DFT results

compound	symmetry	system	theory	remark	maximum zone-center phonon frequency (no LO-TO splitting) [cm^-1]	expt.
Ga3AlN4	P-4m2	-	DFT-LDA	without LO-TO splitting	769	-
C5 Pb1 Si4	R3m, No. 160	-	GFN1-xTB (tight binding)	without LO-TO splitting	867	-
Cd6 S1 Se2 Te3	Cm, No. 8	-	PET-OMAD-S (machine-learned potential)	without LO-TO splitting	251	-
Al2 Br8 K1 Rb1	Cmmm, No. 65	-	SevenNet-0 (machine-learned potential)	without LO-TO splitting	370	-
NbAs	I41md	+3% uniaxial strain along [100]	GGA-PBE	without LO-TO splitting	256	unstrained NbAs (non-centrosymmetric body-centred tetragonal (NbAs type), I41md): highest zone-centre phonon = 268.2 cm⁻¹ (single crystal, 300 K, polarized micro-Raman)
delafossite CuInO2	R-3m	+1% biaxial strain in the (10-10) plane	GGA-PBEsol	without LO-TO splitting	639	unstrained CuInO2 (3-layer polytype, R-3m): highest zone-centre phonon = 678 cm⁻¹ (powder, Raman)
CsCl-type OsSi	-	-	DFT-LDA	without LO-TO splitting	246	-
Pt1 S1	P4_2/mmc, No. 131	+1.5% biaxial (001) strain at constant perpendicular cell length	PET-MAD-S 1.6 (machine-learned potential)	without LO-TO splitting	461	-
S2 W1	-	two-dimensional (2D) nanosheet, uniaxial strain of +0.5% parallel to the shortest primitive vector	r²SCAN	without LO-TO splitting	435	-
Li2TeO4	Cmcm	-	GGA-PBEsol	without LO-TO splitting	789	-
SrMgVO4	I4mm	-	PET-OMat-S (machine-learned potential)	doubtful: it relaxed to a cell whose proportions differ from the given one's by over 8%; without LO-TO splitting	767	-
ZrTiO4	F-43m	on the lattice of GeTiO4	GGA-PBEsol	without LO-TO splitting	1259	unstrained ZrTiO4 (alloy, Pbcn): highest zone-centre phonon = 799 cm⁻¹ (Raman spectroscopy)
B2 RuAl	-	(111) biaxial strain, ε = -1%	GGA-PBEsol	without LO-TO splitting	338	-
Nb1 O3 Rb1	P4mm, No. 99	lattice parameters set to KNbO3 values	PET-MAD-S 1.6 (machine-learned potential)	without LO-TO splitting	598	-
Co1 Mn1 Pd3 Pt3	Pmm2, No. 25	-	SevenNet-l3i5 (machine-learned potential)	without LO-TO splitting	225	-
Sc2 Se2 Te1	-	two-dimensional (2D) nanosheet	r²SCAN	without LO-TO splitting	275	-
SnSi3	R3m	on the lattice of GeSi3	CHGNet 0.3.0 (machine-learned potential)	without LO-TO splitting	432	-
cubic perovskite CsMgF3	-	-	GGA-PBEsol	without LO-TO splitting	310	-
Ge2 In1 O6 Ta1	P4/mmm, No. 123	-	MACE-MPA-0 (machine-learned potential)	without LO-TO splitting	773	-
Hf1 N4 Nb1 Zr2	R3m, No. 160	-	MACE-MPA-0 (machine-learned potential)	without LO-TO splitting	483	-
Ag2 K1 P1 S4	I-42m, No. 121	at 6 GPa	GGA-PBEsol	without LO-TO splitting	554	-
Mg2Hg4S3Se3	P3m1	-	PET-MAD-S 1.6 (machine-learned potential)	without LO-TO splitting	356	-
Sn2SSe	-	sheet, +2.4% uniaxial strain along a shortest lattice vector	PET-OMAD-S (machine-learned potential)	without LO-TO splitting	267	-
Al1 Ga1 N1 P1	R3m, No. 160	at 5 GPa	GGA-PBEsol	without LO-TO splitting	561	-
PdCu3	Pm-3m	on the lattice of PdAu3	GGA-PBEsol	without LO-TO splitting	92	-
B1 MgS	-	-	GGA-PBEsol	without LO-TO splitting	245	highest zone-centre phonon = 240 cm⁻¹ (infrared spectroscopy)
Cr1 Mn1 Te2	Pnnm, No. 58	-	PET-OMat-S (machine-learned potential)	without LO-TO splitting	188	-
Cd1 Cl4 Mg1	-	two-dimensional (2D) nanosheet, +4% in-plane uniaxial strain perpendicular to the shortest lattice vector	DFT-LDA	doubtful; without LO-TO splitting	352	-
C4 Si2 Ta3 Ti3	P3m1, No. 156	-	SevenNet-0 (machine-learned potential)	without LO-TO splitting	643	-
beta-cristobalite SiO2	Fd-3m, No. 227	uniaxially strained by +2.4% along [111], zero transverse strain	Vashishta (force field)	without LO-TO splitting	533	unstrained SiO2 (rutile (stishovite), P42/mnm): highest zone-centre phonon = 967 cm⁻¹ (Raman scattering)
cinnabar-type HgSe	P3221	on the lattice of HgS	rev-vdW-DF2	without LO-TO splitting	203	unstrained HgSe (F-43m): highest zone-centre phonon = 133 cm⁻¹ (90 K, Raman scattering)
beta-tin Si	-	-1.2% [110] uniaxial strain	GGA-PBEsol	without LO-TO splitting	353	unstrained Si (diamond cubic, Fd-3m): highest zone-centre phonon = 520.4 cm⁻¹ (Raman spectroscopy)